DFT results

compound & space group & case & theory & remark & result & experiment \\
\hline
LiNbO3-type ZnGeO$_3$ & - & gallium at the zinc position (GaZn), 1 of 8 replaced & r2SCAN & - & energy of substitution 0.74 eV & - \\
Ta2VO6 & P42/mnm & Ag substituting for Ta, 1 in 8 & mBEEF & not the ground state & cell spin magnetic moment 8 μB; largest atomic spin magnetic moment 1.953 μB & - \\
Nb$_2$W$_4$Mo$_3$ & P$\bar{3}$m1, No. 164 & neutral niobium-on-molybdenum antisite defect (NbMo) (next to 8 W), 36-site supercell, all Δμ = 0 relative to the elemental phases & PBEsol & - & energy of formation -0.08 eV & - \\
ordered InP$_{0.5}$As$_{0.5}$ & P3m1, No. 156 & - & HSE06 & - & theoretical widest gap in the density of states around E$_F$ 0.759 eV; theoretical occupied-unoccupied gap 0.759 eV & - \\
MnRhAs & P6$_3$mc, No. 186 & - & PBEsol & - & N(E) within ~0.4 eV of E$_F$ 0.541 states/eV per atom; electron spin polarization in an energy window around E$_F$ -9.25 %; largest atomic spin magnetic moment 3.441 μB & MnRhAs (hexagonal Fe2P-type, P-62m): ordered moment 3.55 μB (for Mn, 6 K, neutron diffraction) \\
HfNi$_9$Si$_2$ & P4/mmm, No. 123 & neutral hafnium-on-silicon antisite defect (HfSi), 48-site supercell, all Δμ = 0 relative to the elemental phases & SevenNet-0 (machine-learned potential) & - & energy of formation 0.12 eV & - \\
LaAgO & P4/nmm, No. 129 & (100) surface plane, 10.0 Å thin film & MACE-MPA-0 (machine-learned potential) & - & specific surface energy 0.67 J m⁻² & - \\
Ti$_3$AsSe$_3$ & P6$_3$/m, No. 176 & (10$\bar{1}$0) surface plane, 8.5 Å thin film & rMS-RPBEl & - & N(E) within ~0.2 eV of E$_F$ 0.467 states/eV per atom & - \\
Ti$_2$NbSn & Fm$\bar{3}$m, No. 225 & indium at the tin position (InSn), 1 of 8 replaced & r2SCAN & - & energy of substitution 0.54 eV & - \\
AlSb & - & silver at the aluminum position (AgAl), 1 of 27 replaced & r2SCAN & doubtful & energy of substitution 1.88 eV & - \\
BaLa$_3$TeS$_3$ & Imma, No. 74 & - & SevenNet-l3i5 (machine-learned potential) & - & E$_{form}$ -1.88 eV atom⁻¹ & - \\
Sc$_2$IrO$_6$ & P4$_2$/mnm, No. 136 & - & HSEsol+SOC & - & theoretical band gap 0.00 eV & - \\